Computed values

Ag1 Cu2 Ni1 [I-4m2], +2.4% uniaxial strain along [110] by DFT-LDA => mean atomic volume 12 Å³/atom
LaZnPO [P4/nmm], -0.5% biaxial strain in the (100) plane by r2SCAN meta-GGA => mean atomic volume 18 Å³/atom
Ga1 N2 Sc1 [Imma] by PET-OMAD-S (machine-learned potential) => mean atomic volume 10 Å³/atom
Na3LiNb4O12 [C2], +0.75% biaxial strain in the (001) plane by DFT (PBEsol) => mean atomic volume 14 Å³/atom
Al1 Ga2 In2 P5 [Cm], +2% biaxial strain in the (010) plane by GFN1-xTB (tight binding) => mean atomic volume 24 Å³/atom
S1 Se2 Zn3 [I-4m2], -2% uniaxial strain along [001] by DFT (PBEsol) => mean atomic volume 21 Å³/atom
perovskite europium(II) titanate [Pm-3m] by DFT (PBEsol) => mean atomic volume 12 Å³/atom [measured: volume = 11.91 Å³/atom (diffraction)]
Ge1 Sb4 Sn1 Te8 [C2/m], -1.6% biaxial strain in the (100) plane by MACE-MPA-0 (machine-learned potential) => mean atomic volume 31 Å³/atom
Co2 Ru1 Si4 Ti1 [R-3m] by DFT (PBE) => mean atomic volume 13 Å³/atom
ScAlO3 [R3c], +1% biaxial strain in the (0001) plane by rigid-ion Morse (force field) => mean atomic volume 10 Å³/atom [measured: unstrained ScAlO3 (Pnma): volume = 9.30 Å³/atom (293 K, diffraction)]
S2 Te1 Zn3 [I-4m2] by r2SCAN meta-GGA => mean atomic volume 22 Å³/atom
Na1 O6 Y1 Zr2 [Amm2], at 6 GPa by PET-OMat-S (machine-learned potential) => mean atomic volume 14 Å³/atom
Co4 Nb1 Ta1 [F-43m], +1% uniaxial strain along [001] by PET-OMat-S (machine-learned potential) => mean atomic volume 13 Å³/atom
Ni5 Pt1 [Pmmm] by DFT (PBE) => mean atomic volume 12 Å³/atom
Ta3 W4 [R3] by EAM (force field) => mean atomic volume 17 Å³/atom
Ge1 Si1 [P3m1] by PET-MAD-S 1.6 (machine-learned potential) => mean atomic volume 21 Å³/atom
TaVC2 [R-3m] by PET-OMat-S (machine-learned potential) => mean atomic volume 10 Å³/atom
Cu3Au-type MnPt3 by DFT (PBE) => mean atomic volume 15 Å³/atom [measured: volume = 14.83 Å³/atom (diffraction)]
Bi2 Ge2 Te5 [Cm] by SevenNet-0 (machine-learned potential) => mean atomic volume 34 Å³/atom
Nb2 W3 [Fmmm] by PET-OMAD-S (machine-learned potential) => mean atomic volume 16 Å³/atom
Cu3 Ni2 [R-3m], +2% uniaxial strain along [0001] by DFT (PBEsol) => mean atomic volume 11 Å³/atom
CdMg3O4 [Pm] by CHGNet 0.3.0 (machine-learned potential) => mean atomic volume 13 Å³/atom
Pb5 S1 Te4 [I4/mmm], at 1.5 GPa by PET-MAD-S 1.6 (machine-learned potential) => mean atomic volume 32 Å³/atom
Hf1 O8 Ti3 [C2/m], +0.8% uniaxial strain along [001] by PET-OMat-S (machine-learned potential) => mean atomic volume 11 Å³/atom
In3GaP4 [P-43m], -1% uniaxial strain along [110] by MACE-MPA-0+D3(BJ) (machine-learned potential) => mean atomic volume 24 Å³/atom
double perovskite Sr2AlSbO6 by DFT (PBE) => mean atomic volume 12 Å³/atom
Ta2O5 [Cmmm], started as Cmmm by DFT (PBEsol) => mean atomic volume 14 Å³/atom [measured: Ta2O5 (Pmmm): volume = 12.73 Å³/atom (diffraction)]
Au1 Bi1 Na4 S4 [C2/m], -1.2% uniaxial strain along [010] by PET-MAD-S 1.6 (machine-learned potential) => mean atomic volume 24 Å³/atom
Al2 Cu3 Ru3 [R-3m] by DFT (PBE) => mean atomic volume 13 Å³/atom
Ga3AlN4 [P3m1], -0.5% biaxial strain in the (10-10) plane by PET-OMat-S (machine-learned potential) => mean atomic volume 11 Å³/atom
MnFeSb [P4/nmm] by DFT (PBE) => mean atomic volume 16 Å³/atom
Ga3 W1 [I4/mmm] by DFT (PBE) => mean atomic volume 16 Å³/atom